{"formula": "tetragonal Y₅SbTe₄", "sg": "I4/mmm, no. 139", "xc": "DFT-r2SCAN", "bulk modulus B [GPa]": 61}
{"formula": "triclinic CuPbAsO₄", "sg": "P1̄, no. 2", "xc": "r2SCAN+U+rVV10", "bulk modulus B [GPa]": 41}
{"formula": "Ca2CuNiN2", "sg": "Pmmm", "xc": "DFT-r2SCAN", "bulk modulus B [GPa]": 110}
{"formula": "cubic ZrB₁₂", "sg": "Fm3̄m, no. 225", "xc": "DFT-r2SCAN", "bulk modulus B [GPa]": 239, "measured": "bulk modulus 234 GPa (from elastic constants measured at low temperature)"}
{"formula": "rhombohedral Sc₂SiTe", "sg": "R3̄m, no. 166", "xc": "DFT-r2SCAN", "bulk modulus B [GPa]": 72}
{"formula": "bixbyite-type Tl₂O₃", "xc": "r2SCAN+rVV10", "bulk modulus B [GPa]": 135, "measured": "bulk modulus 156 GPa (cubic bixbyite-type, 300 K, high-pressure angle-dispersive powder XRD)"}
{"formula": "TaNbB", "sg": "Cmcm", "xc": "r2SCAN+rVV10", "bulk modulus B [GPa]": 239}
{"formula": "tetragonal UAgF₆", "sg": "P4₂/mcm, no. 132", "xc": "r2SCAN+U", "bulk modulus B [GPa]": 39}
{"formula": "orthorhombic Sc₂Si", "sg": "Pnma, no. 62", "xc": "DFT-r2SCAN", "bulk modulus B [GPa]": 85}
{"formula": "IrAg7", "sg": "Fm-3m", "xc": "DFT-r2SCAN", "bulk modulus B [GPa]": 127}
{"formula": "tetragonal GaCu₈", "sg": "I4/mmm, no. 139", "xc": "DFT-r2SCAN", "bulk modulus B [GPa]": 157}
{"formula": "monoclinic Mn₇Si₃O₁₄", "sg": "P2₁, no. 4", "xc": "DFT-r2SCAN", "bulk modulus B [GPa]": 119}
{"formula": "tetragonal SnPd₅Se₂", "sg": "I4/mmm, no. 139", "xc": "DFT-r2SCAN", "bulk modulus B [GPa]": 40}
{"formula": "orthorhombic TaTmB₄", "sg": "Pbam, no. 55", "xc": "DFT-r2SCAN", "bulk modulus B [GPa]": 223}
{"formula": "tetragonal CrNb₄Si₃", "sg": "I4/mcm, no. 140", "xc": "DFT-r2SCAN", "bulk modulus B [GPa]": 187}
{"formula": "cubic ordered Cd₀.₇₅Zn₀.₂₅Se", "sg": "P4̄3m, no. 215", "xc": "DFT-r2SCAN", "bulk modulus B [GPa]": 55}
{"formula": "PdGa", "sg": "P213", "xc": "DFT-r2SCAN", "bulk modulus B [GPa]": 148}
{"formula": "trigonal SnTi₂O₆", "sg": "P3̄1m, no. 162", "xc": "DFT-r2SCAN", "bulk modulus B [GPa]": 222}
{"formula": "LiNiMnO4", "sg": "Imma", "xc": "DFT-r2SCAN", "bulk modulus B [GPa]": 144}
{"formula": "orthorhombic RhNiGe", "sg": "Pnma, no. 62", "xc": "r2SCAN+rVV10", "bulk modulus B [GPa]": 221}
{"formula": "monoclinic WLa₂N₃", "sg": "C2/c, no. 15", "xc": "DFT-r2SCAN", "bulk modulus B [GPa]": 157}
{"formula": "tetragonal InO", "sg": "I4/mmm, no. 139", "xc": "DFT-r2SCAN", "bulk modulus B [GPa]": 96}
{"formula": "rhombohedral Ir₃Y₂Si", "sg": "R3̄m, no. 166", "xc": "DFT-r2SCAN", "bulk modulus B [GPa]": 188}
{"formula": "InGa7Bi8", "sg": "F-43m", "xc": "r2SCAN+rVV10", "bulk modulus B [GPa]": 44}
{"formula": "trigonal Pb₃Co₂La₉", "sg": "P3̄m1, no. 164", "xc": "DFT-r2SCAN", "bulk modulus B [GPa]": 40}
{"formula": "trigonal Zn₂Pd₂Sr₃P₄", "sg": "P3̄m1, no. 164", "xc": "DFT-r2SCAN", "bulk modulus B [GPa]": 77}
{"formula": "B1 YTe", "xc": "DFT-r2SCAN", "bulk modulus B [GPa]": 66, "measured": "bulk modulus 67 GPa (powder, high-pressure energy-dispersive XRD)"}
{"formula": "hexagonal Al₃ZnPa₂", "sg": "P6₃/mmc, no. 194", "xc": "DFT-r2SCAN", "bulk modulus B [GPa]": 97}
{"formula": "hexagonal Nb₃FeS₆", "sg": "P6₃22, no. 182", "xc": "DFT-r2SCAN", "bulk modulus B [GPa]": 83}
{"formula": "triclinic MgCuP₂O₇", "sg": "P1̄, no. 2", "xc": "r2SCAN+U", "bulk modulus B [GPa]": 124}
{"formula": "orthorhombic BeGdCsTe₃", "sg": "Cmcm, no. 63", "xc": "DFT-r2SCAN", "bulk modulus B [GPa]": 21}
{"formula": "Mn6Ga2C", "sg": "P4/mmm", "xc": "DFT-r2SCAN", "bulk modulus B [GPa]": 100}